Calculations on CsAgCuF6 (cesium silver copper fluoride) (space group C2/c) with HSE06 yield a mean altermagnetic splitting in HSE06 of 0.035 eV.
Calculations on a (311)-oriented Heusler Fe2SbTi surface with r2SCAN yield a surface energy of 1.6 J/m².
With r²SCAN+rVV10, we obtain for GaCrMoTe4 (gallium chromium molybdenum telluride) (space group P-1) a magnetic moment of 0.0 μB per atom.
With r2SCAN, we obtain for the (210) facet of Mo2O3 (molybdenum oxide) (space group P4/mbm) a surface energy of 0.6 J/m².
With r²SCAN+rVV10, we obtain for WAsO4 (space group Pna21) a density of 6.93 g/cm³, an energy above competing phases of 136 meV/atom, a cohesive energy of 5.59 eV/atom and a states at Fermi level of 0.18 per eV per atom.
With r²SCAN+rVV10, we obtain for Ca2RuO5 (calcium ruthenium oxide) (space group P2_1/c) a largest atomic moment of 0.88 μB, a magnetisation of 0.00 T and a lead of parallel spins over the best other order of -8 meV per magnetic atom.
Calculations on Ba2GeSe2Te2 (space group Pnma) with r²SCAN+rVV10 yield a formation energy of -1.4 eV per atom.
Calculations on the (101) facet of CrH2 (chromium hydride) (space group I4/mmm) with r2SCAN yield a surface energy of 0.7 J/m².
Calculations on IrSbP (space group P21/c) with HSE06 yield a calculated band gap of 1.4 eV.
With r²SCAN+U, we obtain for PtAu2CrO6 (space group Pc) a volume of 12 Å³ per atom.
Calculations on a (10-12)-oriented intermetallic Nb2W6Mn surface (space group P-3m1) with r2SCAN yield a surface energy of 3.3 J/m².
With r2SCAN, we obtain for a (10-17)-oriented intermetallic ScTi4Mn2 surface (space group R-3m) a work function of 4.1 eV.
Calculations on Bi2B6O9 (space group P321) with r²SCAN+rVV10 yield a magnetic moment of 0.0 μB per atom.
With r²SCAN+rVV10, we obtain for GaO (gallium oxide) (space group Pnma) a shear modulus of 64 GPa and a Young's modulus of 158 GPa.
Calculations on Ta5AuC4 (space group P63/mmc) with r2SCAN yield a volume of 13 Å³ per atom.
When AlHO2 (Pmn21) is measured, the volume is 7.05 Å³/atom (diffraction). With the RPA on the volume (on r²SCAN's orbitals), we obtain for AlHO2 (space group Pmn2_1) a volume by the RPA of 7.20 Å³ per atom.
Calculations on CrS2Se6Ti3 (space group P-3m1) with r²SCAN+rVV10 yield a shear modulus of 26 GPa and a Young's modulus of 65 GPa.
Calculations on BaCsF22H6NSi2 (space group P1) with r2SCAN yield a bulk modulus of 14 GPa.
Calculations on As2O6Pt (space group P-31m) with r2SCAN yield a gain of a spin spiral over the lowest collinear order of 0.2 meV per magnetic atom.
With r²SCAN+rVV10, we obtain for Y2TaPdS6 (yttrium tantalum palladium sulfide) (space group P2_1/c) a formation energy of -1.6 eV per atom.
Calculations on Ga2O5Si (space group P2_1/c) with r2SCAN yield a volume of 10 Å³ per atom.
With r²SCAN+rVV10, we obtain for Ni3Te5 (nickel telluride) (space group C2/m) a calculated band gap of 0.0 eV.
With r²SCAN+rVV10, we obtain for ClSV (space group C2/m) a density of 3.28 g/cm³, an energy above competing phases of 0 meV/atom and a cohesive energy of 4.56 eV/atom.
With r2SCAN, we obtain for TiNi5Ge (titanium nickel germanide) (space group Cm) a calculated band gap of 0.0 eV.
With r2SCAN, we obtain for a (100)-oriented C4SbZr5 surface (space group Pmma) a work function of 5.3 eV.
Calculations on Ac2I3N (space group P-1) (no spin) with vdW-DF-cx yield a density of 6.90 g/cm³.
With HSE06, we obtain for SSb2Te2 (space group R-3m) a calculated least direct gap of 0.46 eV.
With r²SCAN+U, we obtain for As2O6V (space group P2_1) a volume of 13 Å³ per atom.
Calculations on NiInC (nickel indium carbide) (space group P4_2/mmc) with r2SCAN yield a density of 7.18 g/cm³, an energy above competing phases of 872 meV/atom, a cohesive energy of 4.16 eV/atom and a states at Fermi level of 0.64 per eV per atom.
Calculations on GeH4K4N2O3 (space group P2_1/c) with HSE06 yield a calculated least direct gap of 4.03 eV.
With r2SCAN, we obtain for the (10-1) surface of V2GeAs (space group P21/m) a surface energy of 1.4 J/m².
With r²SCAN+rVV10, we obtain for SrAg2F4 (strontium silver fluoride) (space group I4/mmm) a formation energy of -2.5 eV per atom.